{"compound": "PbZn3Te4", "space_group": "P-43m", "method": "AM05+U", "wavenumber of the lowest-lying optical phonon at the Brillouin zone centre (negative if imaginary) [cm⁻¹]": 32.72}
{"compound": "Ti3C2", "space_group": "P-3m1", "method": "r2SCAN+SOC", "formation energy [eV per atom]": -0.9}
{"compound": "BeZnSe2", "space_group": "P-4m2", "method": "DFT-LDA", "computed E_g [eV]": 2.4}
{"compound": "Ca2AgAs", "space_group": "Fm-3m", "method": "r2SCAN meta-GGA", "formation energy [eV per atom]": -0.8}
{"compound": "Ba2IrZnO6", "space_group": "Fm-3m", "system": "(001) biaxial strain, ε_∥ = +2%, ε_⊥ = 0", "method": "vdW-DF-cx", "remark": "not the ground state", "magnetic moment [Bohr magnetons per atom]": 0.3}
{"compound": "CoRh2In", "space_group": "Fm-3m", "method": "HSE06 hybrid DFT", "computed E_g [eV]": 0.0}
{"compound": "rhombohedral LaFeO3", "system": "pressurized to 7.5 GPa", "method": "DFT (PBEsol)", "magnetic moment [Bohr magnetons per atom]": 0.5, "measured": "LaFeO3 (orthorhombic perovskite, Pnma) at ambient pressure: saturation moment per atom = 0.0088 μB (single crystal, in a saturating field, weak ferromagnetic moment of canted antiferromagnet, bulk)"}
{"compound": "PdSiGe", "space_group": "Pmn21", "method": "HSE06 hybrid DFT", "average volume per atom [Å³/atom]": 17}
{"compound": "MgIn2Cl4", "space_group": "C2/m", "method": "rVV10", "formation energy [eV per atom]": -1.5}
{"compound": "chalcopyrite CuInTe2", "system": "ε_biax = -1.5% in the (110) plane", "method": "HSE06 hybrid DFT", "average volume per atom [Å³/atom]": 30, "measured": "unstrained CuInTe2 (I-42d): volume = 29.33 Å³/atom (diffraction)"}
{"compound": "ordered Sr0.5Ca0.5IrFeSn2", "space_group": "C222", "method": "MS-B86bl", "remark": "not the ground state", "DOS within ~0.2 eV of E_F [states/eV per atom]": 0.622, "degree of spin polarisation around E_F [%]": -10.12, "maximum spin magnetic moment on a single atom [μB]": 2.672}
{"compound": "ZnSnSbBi", "space_group": "R3m", "method": "PET-OMat-S (machine-learned potential)", "formation energy [eV per atom]": 0.1}